Simulation summary

compound; symmetry; system; theory; remark; result; observed
monoclinic As3SbSe6; P21/m; uniaxial strain ε = -1.6% along [100]; MN15; -; calculated E_gap 2.28 eV; -
MnCu4Sn; R3m; -; PBEsol+DMFT; -; "largest long-lived d-shell local moment in the paramagnetic state 3.716 μB; max. instantaneous d moment 3.814 μB"; -
beta-NOTa; -; -; HSE06; -; calculated E_gap 3.16 eV; band gap 2.5 eV
MnRu2Al3; P4/mmm; on the lattice of MnFe2Al3; r2SCAN; doubtful: a control may not isolate what it is meant to, or may not be quite as described; "electronic density of states near the Fermi level (within about 0.2 eV) 0.439 states/eV per atom; spin polarisation of the electronic states near the Fermi level -20.91 %; highest spin magnetic moment among all atomic sites 2.931 μB; μ_orb of the most magnetic element 0.024 μB"; -
6H-SiC; P63mc; +0.75% shear strain between [1-100] and [11-20]; HLE17; -; "absorption edge at α = 10 μm⁻¹ 5.389 eV; reflectance at 589 nm 19.11 %; n(589 nm) 2.553; optical constant k at λ = 589 nm 0.000; n(193 nm) 3.938; optical constant k at λ = 193 nm 0.891"; unstrained SiC (α, 6H, P63mc): refractive index 2.67
trigonal ordered AlTe0.5Se0.5; P3m1; -; rev-vdW-DF2; -; B0 27 GPa; -
tetragonal Co2Pt5Zr; I4/mmm; -; PBEsol; -; enthalpy of formation -0.50 eV atom⁻¹; -
γ′-Ni3Al; Pm-3m; -; r2SCAN; -; "electronic density of states near the Fermi level (within about 0.4 eV) 0.621 states/eV per atom; spin polarisation of the electronic states near the Fermi level -50.46 %; highest spin magnetic moment among all atomic sites 0.327 μB"; ordered moment 0.075 μB (cubic Cu3Au type (L1_2), for Ni, magnetisation)